r2SCAN+rVV10 predicts that Cs3YF6 in I4/mmm (remark: without LO-TO splitting) has a maximum zone-center phonon frequency (no LO-TO splitting) of 504 cm⁻¹.
r2SCAN+rVV10 gives InSiTe$_3$ in R$\bar{3}$, no. 148 a calculated bandgap of 1.01 eV.
PBE gives VRuSi in Pnma, no. 62 a ΔE$_f$ of -0.48 eV per atom.
isotropic Eliashberg theory in PBEsol predicts that Rh$_2$ZrGa in I4/mmm, no. 139 has an isotropic Eliashberg T$_c$ of 0.0 K.
r2SCAN predicts that K$_3$Li$_2$Au in P4/nmm, no. 129 has a ρ of 1.98 g/cm³, a cohesive energy (E$_{coh}$) of 1.69 eV per atom and an electronic DOS g(E$_F$) of 0.521 per eV per atom.
r2SCAN predicts that Mg$_6$IrAl$_2$ in P$\bar{6}$2m, no. 189 has a magnetization M of 0.00 Bohr magnetons per atom.
PBEsol gives potassium tetrahydridoborate in F$\bar{4}$3m, no. 216 a cell volume per atom of 13.5 Å3/atom. In the lab, KBH4 (P42/nmc) shows a volume of 12.01 Å³/atom (diffraction).
r2SCAN gives ThUBe$_{26}$ in F432, no. 209 a ρ of 4.29 g/cm³, a formation energy with respect to competing phases of 1 meV per atom, a cohesive energy (E$_{coh}$) of 4.08 eV per atom and an electronic DOS g(E$_F$) of 0.22 per eV per atom.
r2SCAN gives Nb$_2$IrPt$_2$Sn$_3$ in Imm2, no. 44 a ΔE$_f$ of -0.39 eV per atom.
r2SCAN gives LiMgPdGe in F$\bar{4}$3m, no. 216 a ρ of 5.84 g/cm³, a formation energy with respect to competing phases of 9 meV per atom, a cohesive energy (E$_{coh}$) of 3.35 eV per atom and an electronic DOS g(E$_F$) of 0.28 per eV per atom.
PBEsol, with HSE06's band energies gives Pb$_2$TeI$_2$ in R$\bar{3}$m, no. 166 (carriers: electrons) an electron density-of-states effective mass (HSE06) of 0.28 m0.
r2SCAN+rVV10 predicts that InAl$_4$P$_5$ in I$\bar{4}$, no. 82 has a ΔE$_f$ of -0.65 eV per atom.
r2SCAN+rVV10 predicts that NaAlS2 in Cc has a calculated bandgap of 3.80 eV.
r2SCAN gives trisodium orthoborate in Pnnm, no. 58 (remark: without LO-TO splitting) a maximum zone-center phonon frequency (no LO-TO splitting) of 1291 cm⁻¹.
r2SCAN predicts that LiRaCl$_3$ in P4/mbm, no. 127 has a ΔE$_f$ of -2.55 eV per atom.
r2SCAN predicts that PaRhPb in F$\bar{4}$3m, no. 216 has a magnetization M of 0.00 Bohr magnetons per atom.
r2SCAN predicts that CaMg2Ag4 in I4/mmm has a magnetization M of 0.00 Bohr magnetons per atom.
r2SCAN, for the best-conducting or the mean polarisation gives LiAuZn$_2$ in Fm$\bar{3}$m, no. 225 a ħω_p of the lowest plasmon (most conductive polarisation or polarisation average) of 8.52 eV.
r2SCAN predicts that Ba$_2$PbZrO$_6$ in P4/nbm, no. 125 has a static dielectric constant κ of 34.5.
r2SCAN+rVV10 predicts that Li$_3$AlAs$_2$ in Ibam, no. 72 has a magnetization M of 0.00 Bohr magnetons per atom.
r2SCAN predicts that RaW3P3 in P63/m has a magnetization M of 0.00 Bohr magnetons per atom.
r2SCAN predicts that Li$_6$BaZn$_2$ in P$\bar{3}$m1, no. 164 has a ρ of 2.53 g/cm³, a formation energy with respect to competing phases of 52 meV per atom, a cohesive energy (E$_{coh}$) of 1.65 eV per atom and an electronic DOS g(E$_F$) of 0.44 per eV per atom.
r2SCAN predicts that Tl$_2$ThSnTe$_4$ in P2/c, no. 13 has a high-frequency relative permittivity of 12.32.
r2SCAN gives SrGeF6 in R-3m a cell volume per atom of 12.4 Å3/atom.
HSE06 gives sodium lithium sulfate in P1, no. 1 a calculated bandgap of 7.39 eV.
vdW-DF-cx, for its lowest face gives orthorhombic SrCuO$_2$ a γ$_s$ of 0.80 J m⁻² and an ionisation potential (IP) of the facet of 4.01 eV.
r2SCAN gives KGe2H in P63mc a cell volume per atom of 21.9 Å3/atom.
r2SCAN gives KNaRe$_2$N$_4$ in P$\bar{3}$m1, no. 164 a ρ of 9.07 g/cm³ and an electronic DOS g(E$_F$) of 0.01 per eV per atom.
r2SCAN with spin-orbit coupling predicts that ZnThTeO$_6$ in P312, no. 149 has a valley splitting at the valence band maximum (r2SCAN) of 74 meV.
HSE06 gives LiTl₂IrCl₆ in P3̄m1, #164 a calculated bandgap of 3.24 eV.
r2SCAN gives K$_2$ThWO$_6$ in Fm$\bar{3}$m, no. 225 a ΔE$_f$ of -2.82 eV per atom.
r2SCAN+rVV10 gives Cs$_3$BAs$_2$ in C2/c, no. 15 a calculated bandgap of 1.93 eV. Experiment gives Cs3BAs2 (monoclinic) a band gap of 1.8 eV (single crystal).